Simulation summary

* monoclinic Rb2HfCl2I4 (C2/m): MS1 mean atomic volume 40.6 Å³/atom
* tetragonal Cs2MoF5 (P4/mmm), (001)-plane biaxial strain: +0.75%: r2SCAN+D3(BJ)-ATM (remark: not the ground state) highest spin moment of any atom 1.945 μB, energy difference ΔE with respect to the unstrained lattice 0.296 meV/atom, avg. in-plane stress (+ = tension) 0.273 GPa
* monoclinic AuIn2 (C2/c): WC DOS near E_F (about ±0.2 eV) 0.368 states/eV per atom
* SrCaO2 (P4/mmm): PBEsol static ε_r 30.1
* NaLuRuH6 (F-43m): SCAN (remark: doubtful: it includes the strain energy of another functional's geometry) heat of formation -0.58 eV per atom
* SrCaSn2Te3S (Pm): PBEsol (remark: doubtful) n_∞ (orientational average) 3.302
* tetragonal SrMgPdGe2 (I-4m2): PBEsol (remark: without LO-TO splitting) top zone-centre optical mode 281 cm^-1
* orthorhombic Mg5SSe4 (Immm): PBEsol (remark: without LO-TO splitting) top zone-centre optical mode 312 cm^-1
* C40 VSi2 (P6222), +2% biaxial strain in the (11-20) plane, other dimensions held: r²SCAN lowest zone-centre optic mode frequency (negative when imaginary) 158.6 cm^-1
* monoclinic Ag2CdSiSSe3 (Cm), +2% biaxial (001) strain at constant perpendicular cell length: SevenNet-0 (machine-learned potential) energy difference ΔE with respect to the unstrained lattice 6.125 meV/atom, avg. in-plane stress (+ = tension) 1.844 GPa
* tetragonal Cd6S3Se2Te (P-4m2): LDA (remark: doubtful) hole effective mass (harmonic mean over directions) 0.153 m_0
* WZ indium(III) arsenide, -1.6% [0001] uniaxial strain: GFN1-xTB (tight binding) energy difference ΔE with respect to the unstrained lattice 1.544 meV/atom, longitudinal stress in uniaxial tension (+) or compression (−) -1.075 GPa
* tetragonal SrCuIn2Sn (I4mm): PBEsol (remark: without LO-TO splitting) top zone-centre optical mode 200 cm^-1
* Sr2CdI6 (P-31m), at 4.5 GPa: r2SCAN+D3(BJ) mean atomic volume 35.5 Å³/atom
* monoclinic WAlO4 (P2_1/c): SCAN (remark: doubtful: it includes the strain energy of another functional's geometry) heat of formation -2.59 eV per atom
* orthorhombic La6Cd3In (Pmm2): r²SCAN (remark: doubtful) DOS near E_F (about ±0.2 eV) 1.083 states/eV per atom
* tetragonal CsBe4As3 (P4/mmm): PBEsol (remark: doubtful) static ε_r 15.8
* orthorhombic Y2Ni2Cu (Immm): PBEsol heat of formation -0.38 eV per atom
* monoclinic Ca2Zn2SiGe (C2/m): optB88-vdW DOS near E_F (about ±0.4 eV) 0.269 states/eV per atom
* cubic Sc3SnO (Pm-3m): r²SCAN calculated band gap 0.00 eV
* orthorhombic Hf2AlSi2 (Immm): PBEsol bulk modulus B_0 147 GPa
* rhombohedral YInSe3 (R3m): rev-vdW-DF2 bulk modulus B_0 34 GPa
* orthorhombic barium monoaluminate (Ama2), (001)-plane biaxial strain: -1%: rigid-ion Morse (force field) energy difference ΔE with respect to the unstrained lattice 1.541 meV/atom, avg. in-plane stress (+ = tension) -1.713 GPa
* tetragonal Ti3Pd5 (P4/mmm), (001)-plane biaxial strain: +3%: PBEsol+DMFT calculated band gap 0.00 eV
* tetragonal Ag2Cu3Zn (P4/mmm): PET-OMat-S (machine-learned potential) modulus of rigidity (Hill average) 27.71 GPa, Hill-averaged Young's modulus 76.76 GPa, c11 142.2 GPa, c12 87.07 GPa, c13 107.6 GPa, c33 115.2 GPa
* huanzalaite (magnesium tungsten oxide), strained +1.12% in shear between [100] and [010]: PBEsol (remark: without LO-TO splitting) top zone-centre optical mode 902 cm^-1 [measured: unstrained MgWO4 (P2/c): highest zone-centre phonon = 917 cm⁻¹ (Raman spectroscopy)]
* trigonal Hg2SeTe (P3m1), +2.25% uniaxial deformation along [1-100], cell otherwise fixed: Stillinger-Weber (force field) lowest zone-centre optic mode frequency (negative when imaginary) 27.84 cm^-1
* LiCdIrH6 (F-43m): BLYP+D3(BJ)+SOC hole effective mass (harmonic mean over directions) 1.140 m_0, modulus of rigidity (Hill average) 24.58 GPa, Hill-averaged Young's modulus 65.85 GPa, c11 101.3 GPa, c12 51.77 GPa
* monoclinic Cd2Sn3O8 (C2/m): vdW-DF3-opt2 mean atomic volume 13.8 Å³/atom
* trigonal Ge6SSe4Te (P3m1): HSE06 heat of formation -0.14 eV per atom
* tetragonal Ga2BiSb (P-4m2): r²SCAN mean atomic volume 30.4 Å³/atom
* orthorhombic GaAl2As2Sb (Imm2): BEEF-vdW bulk modulus B_0 57 GPa